Relaxed structures from a DFT study of Rh on Be's site in BeO (P63mc)

They can include metastable forms and reference structures, such as a clean host or a free molecule. Learned potentials proposed many of the starting structures, and made any amorphous part.

A periodic cell (Be51O52Rh, net moment 3 μB), relaxed in DD-RSH-CAM with forces of up to 0.11 eV/Å left:
104
Lattice="6.7271 6.991 0 -2.6908 9.3213 0 4.0363 2.3303 8.741" pbc="T T T"
O -0.001 6.214 1.647
O 1.342 8.545 1.647
O 4.038 8.542 1.648
O -1.344 8.55 1.646
O 5.39 10.882 1.648
O 1.34 3.884 1.652
O 4.029 3.874 1.653
O 2.693 6.216 1.652
O 5.37 6.218 1.653
O -0.001 10.866 1.652
O 2.702 10.877 1.651
O 4.029 13.215 1.651
O 6.726 8.545 1.995
Be 2.686 3.101 2.186
Be 1.344 5.443 2.182
Be 4.028 5.429 2.189
Be 0.002 7.766 2.183
Be 2.686 7.769 2.183
Be 1.353 10.094 2.181
Be 4.046 10.097 2.18
Be 2.688 12.43 2.185
Be 5.38 12.438 2.182
Be 4.033 14.768 2.179
Be 5.356 7.757 2.27
Be -1.325 10.083 2.27
Be 6.725 10.126 2.27
O 2.689 3.104 3.845
O 1.345 5.444 3.824
O 4.032 5.428 3.844
O 0.001 7.764 3.831
O 2.685 7.773 3.828
O 1.35 10.094 3.822
O 4.043 10.095 3.829
O 2.688 12.429 3.84
O 5.382 12.434 3.826
O 4.038 14.765 3.824
O 8.099 7.746 3.891
O 5.35 7.753 3.891
O 6.723 10.134 3.891
Be 1.341 3.901 4.375
Be 4.033 3.88 4.38
Be 2.682 6.223 4.353
Be 5.384 6.209 4.375
Be 1.341 8.544 4.361
Be 4.025 8.543 4.384
Be 6.727 8.547 4.374
Be 0.01 10.862 4.375
Be 2.694 10.862 4.35
Be 5.373 10.888 4.383
Be 4.044 13.213 4.35
Be 6.729 13.207 4.361
Be 5.387 15.523 4.384
O 2.673 6.24 5.985
O 5.404 6.223 5.999
O 4.031 8.542 6.025
O 9.414 8.521 5.998
O 1.335 8.551 6.011
O 6.731 8.551 6.025
O 2.693 10.847 5.984
O 5.368 10.882 6.024
O 8.052 10.893 6
O 4.064 13.21 5.983
O 6.736 13.209 6.011
O 5.38 15.518 6.025
O 4.036 3.883 6.081
Be 4.035 5.527 6.508
Be 8.062 7.747 6.55
Be 2.676 7.788 6.549
Be 1.341 10.101 6.54
Be 6.711 10.103 6.55
Be 9.342 10.055 6.513
Be 2.769 12.382 6.501
Be 5.403 12.432 6.549
Be 8.079 12.436 6.54
Be 4.036 14.748 6.544
Be 5.391 7.779 6.55
Be 4.038 10.086 6.552
Be 6.728 14.757 6.553
O 4.034 5.792 8.089
O 9.11 9.921 8.092
O 3 12.25 8.084
O 6.711 5.41 8.201
O 8.032 7.7 8.204
O 2.651 7.836 8.202
O 5.411 7.814 8.203
O 4.06 10.05 8.201
O 6.671 10.101 8.201
O 5.46 12.429 8.203
O 8.102 12.43 8.198
O 6.727 14.759 8.206
O 8.059 17.115 8.199
Rh 4.038 3.885 8.718
Be 5.402 6.296 8.727
Be 4.044 8.544 8.734
Be 9.341 8.483 8.728
Be 6.724 8.554 8.735
Be 2.751 10.815 8.725
Be 5.375 10.868 8.734
Be 7.989 10.854 8.726
Be 4.127 13.171 8.727
Be 6.761 13.208 8.739
Be 9.401 13.302 8.726
Be 5.365 15.505 8.739
Be 8.053 15.564 8.739

A periodic cell (Be51O52Rh, charge -1, net moment 2 μB), relaxed in DD-RSH-CAM with forces of up to 0.10 eV/Å left:
104
Lattice="6.7271 6.991 0 -2.6908 9.3213 0 4.0363 2.3303 8.741" pbc="T T T"
O 1.34 8.541 1.649
O 1.341 3.888 1.653
O 4.025 3.872 1.654
O -0.002 6.206 1.652
O 2.694 6.218 1.655
O 5.368 6.212 1.661
O -1.342 8.533 1.657
O 4.03 8.545 1.656
O 0.003 10.861 1.652
O 2.698 10.877 1.656
O 5.377 10.89 1.659
O 4.021 13.214 1.658
O 6.723 8.544 2.011
Be 2.68 3.097 2.18
Be 1.344 5.438 2.181
Be 4.032 5.432 2.188
Be -0.002 7.762 2.182
Be 2.691 7.771 2.181
Be 5.377 7.769 2.238
Be -1.351 10.088 2.24
Be 1.347 10.092 2.179
Be 4.046 10.094 2.18
Be 6.718 10.1 2.242
Be 2.683 12.429 2.187
Be 5.376 12.433 2.183
Be 4.029 14.77 2.179
O 2.685 3.101 3.843
O 1.342 5.443 3.824
O 4.029 5.428 3.844
O 0 7.76 3.834
O 2.683 7.773 3.829
O 1.349 10.09 3.821
O 4.043 10.093 3.833
O 2.687 12.426 3.84
O 5.379 12.434 3.831
O 4.036 14.764 3.828
O 8.101 7.741 3.889
O 5.345 7.751 3.89
O 6.72 10.138 3.891
Be 1.338 3.897 4.377
Be 4.031 3.88 4.392
Be 2.678 6.222 4.354
Be 5.38 6.213 4.375
Be 1.339 8.542 4.364
Be 4.027 8.538 4.386
Be 6.726 8.546 4.358
Be 0.005 10.86 4.375
Be 2.692 10.857 4.353
Be 5.375 10.884 4.387
Be 4.041 13.213 4.355
Be 6.726 13.205 4.365
Be 5.385 15.526 4.385
O 2.661 6.241 5.975
O 5.406 6.225 5.996
O 1.33 8.546 6.01
O 4.03 8.536 6.03
O 9.417 8.521 5.997
O 6.733 8.553 6.022
O 2.689 10.833 5.976
O 5.366 10.879 6.03
O 8.054 10.896 6
O 4.063 13.209 5.981
O 6.729 13.208 6.011
O 5.378 15.52 6.027
O 4.04 3.885 6.062
Be 4.027 5.543 6.535
Be 1.338 10.099 6.545
Be 9.355 10.062 6.546
Be 2.774 12.366 6.529
Be 8.077 12.436 6.544
Be 4.029 14.744 6.547
Be 2.671 7.784 6.563
Be 5.396 7.778 6.559
Be 8.066 7.754 6.558
Be 4.035 10.08 6.569
Be 6.719 10.104 6.561
Be 5.397 12.429 6.559
Be 6.722 14.757 6.554
O 4.004 5.912 8.066
O 9.102 9.915 8.091
O 3.078 12.165 8.061
O 6.703 5.404 8.198
O 8.039 7.697 8.207
O 5.435 7.825 8.208
O 2.622 7.856 8.209
O 4.07 10.014 8.21
O 6.678 10.111 8.207
O 5.476 12.431 8.207
O 8.091 12.443 8.193
O 6.717 14.759 8.206
O 8.055 17.103 8.194
Rh 4.11 3.928 8.653
Be 5.377 6.297 8.721
Be 4.043 8.526 8.732
Be 9.368 8.524 8.729
Be 6.741 8.564 8.732
Be 2.74 10.816 8.728
Be 5.374 10.862 8.73
Be 8.04 10.858 8.726
Be 4.109 13.144 8.721
Be 6.762 13.207 8.739
Be 9.396 13.294 8.73
Be 5.357 15.506 8.737
Be 8.041 15.573 8.74

A periodic cell (Be51O52Rh, charge -2, net moment 1 μB), relaxed in DD-RSH-CAM with forces of up to 0.16 eV/Å left:
104
Lattice="6.7271 6.991 0 -2.6908 9.3213 0 4.0363 2.3303 8.741" pbc="T T T"
Be 1.318 3.802 0.005
Be -0.125 10.889 0.018
O 1.352 3.894 1.692
O 4.033 3.871 1.663
O 0.001 6.197 1.661
O 2.698 6.215 1.661
O 5.372 6.21 1.666
O -1.337 8.525 1.662
O 1.34 8.536 1.656
O 4.03 8.541 1.661
O 0.021 10.864 1.696
O 2.705 10.873 1.663
O 5.376 10.887 1.668
O 4.025 13.211 1.663
O 6.709 8.545 2.066
Be 2.681 3.094 2.199
Be 1.349 5.432 2.184
Be 4.036 5.429 2.186
Be 0 7.757 2.181
Be 2.692 7.769 2.178
Be 5.377 7.768 2.236
Be -1.36 10.104 2.211
Be 1.35 10.089 2.178
Be 4.051 10.088 2.183
Be 6.726 10.091 2.236
Be 2.687 12.423 2.188
Be 5.38 12.426 2.187
Be 4.033 14.771 2.18
O 1.342 5.443 3.834
O 4.031 5.423 3.843
O 0.002 7.755 3.838
O 2.684 7.767 3.833
O 1.354 10.08 3.827
O 4.047 10.084 3.839
O 2.691 12.419 3.839
O 5.379 12.43 3.837
O 4.039 14.76 3.83
O 2.689 3.098 3.854
O 5.338 7.74 3.904
O 8.107 7.735 3.898
O 6.72 10.141 3.908
Be 1.337 3.894 4.388
Be 4.031 3.873 4.396
Be 2.679 6.216 4.359
Be 5.379 6.205 4.385
Be 1.342 8.535 4.368
Be 4.029 8.529 4.397
Be 6.729 8.539 4.353
Be 2.694 10.846 4.354
Be 0.006 10.854 4.381
Be 5.377 10.879 4.4
Be 4.043 13.209 4.363
Be 6.726 13.2 4.375
Be 5.389 15.528 4.387
O 4.039 3.876 6.038
O 2.657 6.231 5.973
O 5.407 6.211 6.001
O 1.334 8.535 6.012
O 4.03 8.524 6.037
O 6.732 8.544 6.029
O 9.424 8.514 5.999
O 2.687 10.815 5.963
O 5.361 10.871 6.04
O 8.051 10.896 6.003
O 4.063 13.208 5.979
O 6.725 13.204 6.016
O 5.389 15.519 6.022
Be 1.34 10.092 6.545
Be 2.762 12.36 6.524
Be 4.024 5.508 6.551
Be 2.675 7.767 6.574
Be 5.397 7.755 6.588
Be 8.073 7.757 6.566
Be 4.032 10.07 6.584
Be 6.72 10.096 6.575
Be 9.369 10.067 6.569
Be 5.384 12.425 6.596
Be 8.073 12.429 6.554
Be 4.042 14.745 6.553
Be 6.725 14.75 6.561
O 3.106 12.102 8.01
O 3.971 5.904 8.053
O 9.087 9.911 8.079
O 6.767 5.436 8.176
O 8.052 7.698 8.211
O 2.619 7.845 8.216
O 5.435 7.794 8.219
O 4.072 9.986 8.22
O 6.67 10.102 8.214
O 5.473 12.423 8.215
O 8.082 12.438 8.198
O 6.729 14.754 8.21
O 8.057 17.088 8.192
Rh 4.261 3.963 8.715
Be 4.059 8.495 8.732
Be 6.734 8.544 8.729
Be 9.384 8.551 8.723
Be 2.729 10.807 8.722
Be 5.367 10.873 8.726
Be 8.055 10.85 8.719
Be 6.741 13.192 8.737
Be 9.391 13.266 8.732
Be 5.372 15.511 8.733
Be 8.044 15.564 8.74

A periodic cell (Be51O52Rh, charge -3), relaxed in DD-RSH-CAM with forces of up to 0.24 eV/Å left:
104
Lattice="6.7271 6.991 0 -2.6908 9.3213 0 4.0363 2.3303 8.741" pbc="T T T"
Be 1.313 3.81 0.003
Be 5.405 6.268 -0.001
Be -1.482 8.701 0.041
Be 2.707 10.853 -0.001
Be -0.234 10.916 0.057
Rh 0.321 1.366 0.166
O 1.355 3.887 1.695
O 4.04 3.876 1.661
O 0.017 6.184 1.666
O 2.699 6.209 1.664
O 5.365 6.202 1.688
O -1.307 8.443 1.73
O 1.349 8.525 1.667
O 4.013 8.534 1.661
O 0.103 10.881 1.732
O 2.727 10.865 1.666
O 5.382 10.895 1.66
O 4.027 13.202 1.658
Be -1.4 10.121 1.924
O 6.603 8.61 2.14
Be 2.696 3.082 2.205
Be 1.355 5.424 2.183
Be 4.039 5.425 2.184
Be 0.011 7.741 2.197
Be 2.685 7.764 2.179
Be 1.367 10.081 2.188
Be 4.064 10.084 2.177
Be 2.693 12.417 2.177
Be 5.385 12.43 2.174
Be 4.046 14.767 2.193
Be 5.342 7.763 2.259
Be 6.713 10.126 2.26
O 1.349 5.447 3.838
O 4.024 5.421 3.838
O 2.685 7.764 3.841
O 1.36 10.066 3.832
O 4.056 10.081 3.832
O 2.691 12.416 3.824
O 5.385 12.433 3.824
O 4.029 14.764 3.833
O 2.684 3.105 3.854
O 0.014 7.746 3.86
O 5.312 7.725 3.929
O 8.092 7.746 3.936
O 6.722 10.173 3.93
Be 6.736 8.536 4.312
Be 2.693 10.834 4.337
Be 4.053 13.222 4.336
Be 1.341 3.901 4.397
Be 4.022 3.874 4.375
Be 2.684 6.215 4.368
Be 5.373 6.2 4.394
Be 1.342 8.531 4.378
Be 4.025 8.531 4.414
Be -0.014 10.845 4.366
Be 5.375 10.888 4.409
Be 6.728 13.202 4.384
Be 5.388 15.551 4.373
O 2.677 10.806 5.925
O 4.083 13.238 5.922
O 4.034 3.882 5.989
O 2.665 6.226 5.984
O 5.406 6.205 6.007
O 1.338 8.526 6.019
O 4.025 8.531 6.048
O 9.429 8.524 6.001
O 6.724 8.55 6.038
O 5.353 10.882 6.04
O 8.054 10.901 6.008
O 6.728 13.201 6.023
O 5.394 15.524 6.032
Be 2.748 12.39 6.414
Be 1.342 10.092 6.542
Be 4.047 14.746 6.548
Be 2.66 3.086 6.563
Be 4.036 5.467 6.561
Be 2.684 7.764 6.58
Be 5.393 7.758 6.585
Be 8.075 7.767 6.566
Be 4.013 10.099 6.613
Be 6.713 10.097 6.572
Be 5.366 12.429 6.609
Be 8.074 12.429 6.563
Be 6.723 14.748 6.567
O 3.128 12.174 7.834
O 4 5.777 8.065
O 9.106 9.953 8.071
O 6.748 5.443 8.18
O 8.055 7.713 8.215
O 2.646 7.816 8.217
O 5.42 7.778 8.222
O 4.077 10.014 8.222
O 6.674 10.093 8.214
O 5.496 12.403 8.214
O 8.094 12.433 8.202
O 6.731 14.749 8.213
O 8.043 17.065 8.176
Be 4.056 8.533 8.735
Be 6.734 8.536 8.727
Be 8.047 10.85 8.716
Be 5.354 10.872 8.724
Be 9.429 13.231 8.723
Be 5.371 15.516 8.732
Be 8.062 15.559 8.736

A periodic cell (Be51O52Rh, charge +1, net moment 2 μB), relaxed in HSE06 with forces of up to 0.15 eV/Å left:
104
Lattice="6.7271 6.991 0 -2.6908 9.3213 0 4.0363 2.3303 8.741" pbc="T T T"
Be 1.395 3.979 0.019
Be 5.31 6.124 0.019
Be 0.01 6.207 0
Be -1.291 8.452 0.022
Be 1.331 8.537 0
Be 3.926 8.544 0.022
Be 0.116 10.854 0.02
Be 5.338 10.984 0.023
O 1.349 3.89 1.656
O 4.031 3.875 1.678
O 0.001 6.211 1.652
O 2.692 6.222 1.652
O 5.372 6.21 1.657
O -1.345 8.535 1.657
O 1.339 8.546 1.652
O 4.027 8.548 1.658
O 6.726 8.544 1.747
O 0.008 10.868 1.657
O 2.702 10.874 1.651
O 5.379 10.887 1.658
O 4.032 13.213 1.651
Be 2.669 3.09 2.164
Be 1.344 5.449 2.189
Be 4.025 5.457 2.164
Be 0.004 7.761 2.194
Be 2.679 7.774 2.193
Be 5.353 7.759 2.216
Be -1.324 10.076 2.215
Be 1.357 10.09 2.189
Be 4.04 10.099 2.194
Be 6.722 10.129 2.214
Be 2.715 12.415 2.157
Be 5.384 12.44 2.192
Be 4.035 14.759 2.19
O 2.691 3.106 3.841
O 1.345 5.441 3.83
O 4.033 5.431 3.84
O 0 7.766 3.838
O 2.688 7.769 3.835
O 5.374 7.763 3.844
O 8.078 7.761 3.844
O 1.347 10.095 3.83
O 4.037 10.097 3.836
O 6.726 10.107 3.843
O 2.689 12.428 3.837
O 5.381 12.432 3.835
O 4.036 14.759 3.832
Be 4.035 3.88 4.045
Be 1.331 3.9 4.369
Be 2.673 6.225 4.364
Be 5.397 6.217 4.369
Be 1.341 8.543 4.37
Be 4.031 8.544 4.374
Be 6.728 8.547 4.37
Be 0.004 10.855 4.369
Be 2.69 10.855 4.363
Be 5.375 10.88 4.373
Be 4.051 13.215 4.363
Be 6.727 13.209 4.37
Be 5.384 15.528 4.374
O 2.68 6.231 5.999
O 5.398 6.223 6.003
O 4.037 8.539 6.019
O 9.409 8.527 6.002
O 1.337 8.552 6.018
O 6.731 8.55 6.017
O 2.69 10.857 6
O 5.372 10.878 6.019
O 8.055 10.886 6.002
O 4.054 13.207 6
O 6.737 13.209 6.018
O 5.378 15.524 6.021
O 4.034 3.883 6.436
Be 4.036 5.56 6.539
Be 5.393 7.785 6.55
Be 9.309 10.038 6.538
Be 1.339 10.099 6.548
Be 6.705 10.103 6.55
Be 2.796 12.366 6.537
Be 8.077 12.435 6.548
Be 4.038 14.751 6.55
Be 8.057 7.744 6.551
Be 2.677 7.792 6.551
Be 4.042 10.08 6.551
Be 5.409 12.428 6.551
Be 6.727 14.759 6.555
O 6.711 5.409 8.213
O 4.038 5.801 8.159
O 8.033 7.7 8.211
O 2.652 7.833 8.205
O 5.415 7.811 8.203
O 9.098 9.917 8.159
O 4.056 10.047 8.204
O 6.671 10.105 8.203
O 3.005 12.246 8.158
O 5.458 12.427 8.206
O 8.106 12.426 8.206
O 6.725 14.76 8.213
O 8.057 17.12 8.207
Rh 4.036 3.885 8.513
Be 6.725 8.562 8.737
Be 6.762 13.207 8.739
Be 5.368 15.503 8.74
Be 8.054 15.565 8.739

A periodic cell (Be51O52Rh, charge +1, net moment 2 μB), relaxed in DD-RSH-CAM with forces of up to 0.30 eV/Å left:
104
Lattice="6.7271 6.991 0 -2.6908 9.3213 0 4.0363 2.3303 8.741" pbc="T T T"
Be 1.394 3.984 0.016
Be 5.308 6.121 0.015
Be -1.286 8.451 0.019
Be 3.924 8.541 0.02
Be 0.119 10.853 0.016
Be 5.337 10.988 0.02
O 2.701 10.876 1.65
O 4.032 13.211 1.649
O 1.35 3.89 1.655
O 4.032 3.875 1.673
O 0.002 6.212 1.651
O 2.692 6.22 1.652
O 5.371 6.206 1.654
O -1.345 8.533 1.654
O 1.341 8.547 1.651
O 4.025 8.548 1.656
O 6.725 8.544 1.748
O 0.009 10.871 1.654
O 5.376 10.888 1.656
Be 2.67 3.091 2.162
Be 1.343 5.45 2.191
Be 4.025 5.457 2.163
Be 0.006 7.762 2.194
Be 2.679 7.772 2.194
Be 5.351 7.756 2.214
Be -1.321 10.074 2.213
Be 1.356 10.091 2.189
Be 4.038 10.099 2.191
Be 6.721 10.132 2.213
Be 2.715 12.415 2.156
Be 5.386 12.441 2.192
Be 4.036 14.757 2.188
O 2.692 3.106 3.838
O 1.344 5.439 3.832
O 4.034 5.429 3.84
O 0 7.768 3.838
O 2.69 7.768 3.836
O 5.376 7.764 3.841
O 8.075 7.764 3.84
O 1.348 10.097 3.831
O 4.038 10.098 3.833
O 6.726 10.103 3.84
O 2.688 12.429 3.836
O 5.38 12.432 3.834
O 4.035 14.761 3.83
Be 4.035 3.88 4.034
Be 1.331 3.898 4.369
Be 2.672 6.224 4.365
Be 5.397 6.218 4.369
Be 1.342 8.543 4.369
Be 4.032 8.545 4.372
Be 6.728 8.546 4.376
Be 0.003 10.855 4.368
Be 2.691 10.855 4.364
Be 5.376 10.88 4.371
Be 4.051 13.216 4.364
Be 6.727 13.21 4.369
Be 5.384 15.529 4.372
O 2.682 6.231 6.001
O 5.394 6.224 6.004
O 4.037 8.539 6.017
O 6.73 8.55 6.021
O 9.408 8.528 6.003
O 1.336 8.554 6.019
O 2.692 10.858 6.001
O 5.374 10.877 6.016
O 8.055 10.883 6.002
O 4.053 13.206 6.002
O 6.738 13.206 6.019
O 5.377 15.525 6.019
O 4.033 3.883 6.481
Be 4.036 5.562 6.547
Be 2.677 7.794 6.549
Be 9.306 10.036 6.545
Be 1.339 10.101 6.549
Be 4.044 10.079 6.549
Be 2.798 12.365 6.545
Be 5.409 12.427 6.549
Be 8.079 12.434 6.549
Be 4.037 14.751 6.548
Be 8.057 7.742 6.55
Be 5.392 7.786 6.551
Be 6.704 10.103 6.55
Be 6.726 14.758 6.551
O 6.71 5.41 8.212
O 4.037 5.802 8.165
O 8.031 7.702 8.211
O 2.654 7.835 8.203
O 5.41 7.813 8.205
O 9.098 9.915 8.164
O 4.059 10.051 8.202
O 6.673 10.101 8.204
O 3.006 12.246 8.164
O 5.457 12.426 8.205
O 8.104 12.427 8.208
O 6.726 14.759 8.21
O 8.058 17.118 8.208
Rh 4.039 3.885 8.528
Be 4.045 8.544 8.74
Be 6.72 8.559 8.738
Be 5.372 10.866 8.74
Be 6.759 13.206 8.737
Be 5.369 15.504 8.733
Be 8.055 15.562 8.737

A periodic cell (Be51O52Rh, charge +3), relaxed in r2SCAN with forces of up to 0.39 eV/Å left:
104
Lattice="6.7271 6.991 0 -2.6908 9.3213 0 4.0363 2.3303 8.741" pbc="T T T"
Be 0.007 6.208 0.014
Be 2.688 6.23 0.011
Be 1.33 8.537 0.015
Be 2.699 10.887 0.008
Be 1.356 13.19 0.008
Be 4.022 13.204 0.007
Be 1.47 3.993 0.069
Be 5.342 6.054 0.068
Be -1.315 8.38 0.072
Be 3.876 8.597 0.072
Be 0.16 10.917 0.069
Be 5.265 10.991 0.071
O 1.349 3.888 1.661
O 4.032 3.88 1.683
O 0.001 6.215 1.651
O 2.689 6.22 1.652
O 5.375 6.21 1.661
O -1.346 8.536 1.66
O 1.342 8.545 1.651
O 4.028 8.548 1.66
O 6.725 8.546 1.694
O 0.006 10.872 1.661
O 2.698 10.872 1.651
O 5.378 10.884 1.66
O 4.036 13.21 1.651
Be 2.672 3.094 2.186
Be 1.341 5.462 2.203
Be 4.016 5.458 2.175
Be 5.327 7.745 2.229
Be 0.016 7.757 2.211
Be 2.67 7.768 2.208
Be -1.298 10.06 2.228
Be 1.365 10.082 2.203
Be 4.032 10.102 2.215
Be 6.72 10.16 2.228
Be 2.719 12.412 2.162
Be 5.388 12.45 2.207
Be 4.039 14.749 2.212
O 1.342 5.441 3.834
O 4.035 5.436 3.849
O 0 7.768 3.842
O 2.689 7.769 3.838
O 5.381 7.768 3.834
O 8.071 7.765 3.834
O 1.346 10.094 3.833
O 4.037 10.096 3.839
O 6.724 10.1 3.834
O 2.692 12.427 3.846
O 5.384 12.429 3.838
O 4.039 14.758 3.836
O 2.691 3.107 3.85
Be 4.04 3.882 4.005
Be 1.324 3.904 4.356
Be 2.666 6.23 4.354
Be 5.406 6.222 4.356
Be 1.341 8.54 4.372
Be 4.03 8.546 4.374
Be 6.727 8.547 4.374
Be 0.004 10.847 4.356
Be 2.689 10.848 4.353
Be 5.372 10.88 4.373
Be 4.06 13.215 4.353
Be 6.724 13.211 4.373
Be 5.388 15.527 4.375
O 2.68 6.226 6.004
O 5.398 6.223 6.002
O 4.038 8.54 6.021
O 6.73 8.549 6.019
O 9.411 8.528 6.003
O 1.34 8.55 6.026
O 2.688 10.86 6.004
O 5.374 10.876 6.021
O 8.055 10.884 6.002
O 4.05 13.211 6.005
O 6.733 13.207 6.027
O 5.379 15.531 6.026
Be 2.586 3.049 6.417
O 4.032 3.885 6.408
Be 4.038 5.555 6.419
Be 2.788 12.371 6.42
Be 8.055 7.748 6.538
Be 2.681 7.792 6.538
Be 5.39 7.788 6.537
Be 1.341 10.087 6.534
Be 4.046 10.081 6.538
Be 6.702 10.097 6.537
Be 5.406 12.425 6.538
Be 8.065 12.438 6.534
Be 4.05 14.76 6.535
Be 6.727 14.759 6.548
O 6.718 5.423 8.221
O 4.043 5.682 8.162
O 8.053 7.745 8.213
O 2.681 7.793 8.206
O 5.388 7.782 8.204
O 9.2 9.972 8.16
O 4.04 10.084 8.204
O 6.705 10.095 8.204
O 2.895 12.316 8.165
O 5.409 12.423 8.207
O 8.097 12.419 8.214
O 6.726 14.759 8.216
O 8.065 17.11 8.215
Rh 4.026 3.884 8.487
